Simulation summary

| formula | space group | case | theory | remark | result | lab value |
|---|---|---|---|---|---|---|
| Lu | P6$_3$/mmc | - | r²SCAN+SOC | - | density of states within about 0.4 eV of the Fermi level 1.463 states/eV per atom | - |
| MnCoFe$_2$ | P4/mmm | superlattice, 1/1 stacking | DFT-PBEsol | - | volume 10.8 Å³/atom | - |
| CeAuSi | P6$_3$mc | - | TM | - | density of states within about 0.4 eV of the Fermi level 1.532 states/eV per atom; spin polarisation near the Fermi level 62.48 %; largest spin moment on one atom 0.832 μB | - |
| MoPt2-type VPt$_2$ | Immm | - | DFT-PBEsol | - | formation energy -0.58 eV/atom | formation enthalpy -111.6 kJ/mol (direct synthesis calorimetry at 1473 K) |
| CePt$_4$ | I4/mmm | - | DFT-r2SCAN | - | formation energy -0.64 eV/atom | - |
| LiAgP2 | Cc | - | CAM-B3LYP | doubtful: the step to a band edge, which was taken from another method's bands, may not hold here | theoretical band gap 2.95 eV | - |
| NiPtZn$_6$ | P4/mmm | superlattice, 1/1 stacking | DFT-PBEsol | - | formation energy -0.28 eV/atom | - |
| SrSb$_2$ | P2$_1$/m | - | DFT-r2SCAN | - | lattice constant a 4.934 Å; lattice constant b 4.337 Å; lattice constant c 9.344 Å; density 5.628 g/cm³; mean distance to the nearest neighbour 3.092 Å; β of the conventional cell 102.2 ° | a = 4.887, b = 4.28, c = 9.177 Å (experimental cell quoted from ICSD entry 52307, on the paper's own axes) |